## half-Heusler ScNiSb
r2SCAN meta-GGA results
cell parameter a: 6.084 angstrom
mass density: 6.649 g/cc
avg. NN distance r_NN: 2.634 angstrom
lab value: a = 6.076 Å (half-Heusler, MgAgAs type, 300 K, powder X-ray diffraction)

## tungsten rhenium sulfide (WReS₄) (space group No. 11)
r2SCAN+D3(BJ) results
average DOS within approximately ±0.4 eV of the Fermi level: 0.294 states/eV per atom

## lead cadmium selenide (PbCd₃Se₄) (space group No. 8)
PET-OMat-S+D3(BJ) (machine-learned potential) results
remark: without LO-TO splitting
maximum zone-center phonon frequency (no LO-TO splitting): 194 1/cm

## SiGe₇ (space group No. 156)
MACE-MPA-0 (machine-learned potential) results
E_f: 0.01 eV per atom